Formula, Symmetry, Case, Method, Result, experiment
SrGeO3 (strontium germanate), P-1, -, r²SCAN, density 4.59 g/cm³; energy above competing phases -40 meV/atom; cohesive energy 5.36 eV/atom, "density 4.47 g/cm³ (triclinic, direct density measurement)"
LuMoO4, C2/c, temperature: 300, r2SCAN+U, share of the heat-carrying phonons' scattering that is by four-phonon collisions at 300 K by the Boltzmann equation in r2SCAN+U 4.1 %; free path beyond which half of the heat is carried at 300 K by the Boltzmann equation in r2SCAN+U 34.5 nm, -
AlO2H, R-3m, -, r²SCAN, volume 8 Å³ per atom, AlO2H (Pnma): volume 7.37 Å³/atom (diffraction)
KCrF3 (potassium chromium trifluoride), Pnma, -, r²SCAN, volume 14 Å³ per atom, KCrF3 (I4/mcm): volume 14.69 Å³/atom (diffraction)
Sc4TaN5, C2/m, -, r²SCAN, bulk modulus 240 GPa, -
Sc2NbB5(170) surface, Cmcm, -, r²SCAN, surface energy 3.0 J/m², -
BaBiScHfS6, Pc, -, HSEsol, calculated band gap 2.1 eV, -
NaSnCl3 (sodium tin trichloride), R3c, -, r2SCAN+rVV10, "lowest optical vibration at Γ 47 cm⁻¹; highest vibration at Γ, with the longitudinal shift 260 cm⁻¹; mean frequency of the polar vibrations 102 cm⁻¹", -
BiInSe2, C2, -, r2SCAN+rVV10, density 6.36 g/cm³; cohesive energy 3.06 eV/atom, -
NaNbTe2, P63/mmc, -, r2SCAN+rVV10, net moment 0.0 μB per atom, -
Y3S4(001) surface, I4/mmm, -, r²SCAN, surface energy 0.7 J/m², -
Sc2Ti2MoIn, P4/mmm, -, GGA-PBEsol, density 5.79 g/cm³; energy above competing phases 80 meV/atom; states at Fermi level 1.40 per eV per atom, -
BeZr6Cl12, R-3, -, "r2SCAN, of the electrons alone, at long wavelengths", refractive index 2.251; birefringence 0.149, -
LiC5, Cmmm, -, r²SCAN, density 2.21 g/cm³; energy above competing phases 36 meV/atom; cohesive energy 6.60 eV/atom; states at Fermi level 0.16 per eV per atom, -
Cu2BeGeS4, I-4, -, r²SCAN, net moment 0.0 μB per atom, -
NaBaNb2O6, Fm-3m, -, r²SCAN, volume 13 Å³ per atom, -
Li3CrF6, R3, -, "derived from harmonic phonons (r2SCAN+U, with PBEsol+U's Born charges)", harmonic heat capacity per volume at 298 K by r2SCAN+U 3.43 MJ/(m³·K), -
RbScS2, P63/mmc, -, r2SCAN+rVV10, density 3.37 g/cm³; energy above competing phases -61 meV/atom; cohesive energy 4.82 eV/atom, -
MgW2O6, P42/mnm, -, r²SCAN, shear modulus 114 GPa; Young's modulus 289 GPa, -
ZrTiIr2As2, P-4m2, -, HSE, net moment 0.0 μB per atom, -
SrMg(TeO3)2, Pnma, -, DD-RSH-CAM with r2SCAN's spin-orbit coupling, calculated band gap 6.3 eV, -
Sc5Sb4Se, I4/m, -, r²SCAN, energy of formation -1.3 eV per atom, -
Cd2GeTe4, I-4, -, r2SCAN+rVV10, energy of formation -0.3 eV per atom, -
Hf6CN(10-11) surface, P-31c, -, r²SCAN, surface energy 2.3 J/m², -